| compound | symmetry | system | theory | remark | result | expt. |
|---|---|---|---|---|---|---|
| TaZrK2O6 | Fm-3m | +2.25% (001) biaxial strain | PBEsol | - | electronic DOS in a window of about ±0.2 eV centered on the Fermi energy 0.539 states/eV per atom; energy difference ΔE with respect to the unstrained lattice 15.62 meV per atom; average in-plane stress (σ_xx + σ_yy)/2 (tensile > 0) 8.072 GPa | - |
| Cu8PtMn2 | C2/m | - | LDA | not the ground state | total magnetic moment per atom 0.69 μ_B/atom | - |
| CI4 | I-42m | [110] axis strained uniaxially by +1.6% | HSE06+D3 | - | lattice parameter a 6.509 Å; cell length c 9.713 Å; mass density 4.194 g/cm3; average nearest-neighbor distance 2.151 Å; minimum first-shell distance around I 2.151 Å; maximum distance from I to its first-shell neighbors 2.151 Å | unstrained CI4 (I-42m): a = 6.42, c = 9.576 Å (298 K, neutron powder diffraction); unstrained CI4 (phase not stated): density 4.32 g/cm³ |
| InBi2S4Cl | C2/m | - | r2SCAN | - | compression modulus 30 GPa | - |
| ZnFe4Ti | F-43m | - | r2SCAN | doubtful | calculated bandgap 0.00 eV | - |
| Ir4As4Te3Se | R3 | - | HSE06 | - | lattice parameter a 8.620 Å; cell length c 10.66 Å; mass density 11.11 g/cm3; average nearest-neighbor distance 2.507 Å | - |
| Pb2Hg4SSe5 | P3m1 | - | r2SCAN | - | calculated bandgap 0.16 eV | - |
| CaSr2Br6 | C2/m | - | r²SCAN+D3(BJ) | - | volume 33.9 Å³ per atom | - |
| Mo3InC2 | P63/mmc | - | vdW-DF2 | doubtful: it includes the strain energy of another functional's geometry | enthalpy of formation 0.17 eV atom⁻¹ | - |
| Sn3S2Se2Te2 | P3m1 | P3m1 ordered phase, 0% dissimilar pairs | r²SCAN-L | - | electronic DOS in a window of about ±0.4 eV centered on the Fermi energy 0.219 states/eV per atom | - |
| Ni4BPb | P4/mmm | - | LAK | doubtful: it includes the strain energy of another functional's geometry | enthalpy of formation 0.16 eV atom⁻¹ | - |
| NbCaBa2S6 | C2/m | - | r2SCAN | - | calculated bandgap 0.00 eV | - |
| Sr3BaSeTe3 | Amm2 | -2% (010) biaxial strain | r2SCAN | doubtful | effective mass of electrons 0.37 m_0 | - |
| CdSn2MgTe4 | P2/m | - | PBEsol | - | volume 28.9 Å³ per atom | - |
| Pt5La | P6/mmm | - | PBEsol | - | enthalpy of formation -0.74 eV atom⁻¹ | - |
| MoNb4 | I4/m | - | TM | - | electronic DOS in a window of about ±0.2 eV centered on the Fermi energy 1.173 states/eV per atom | - |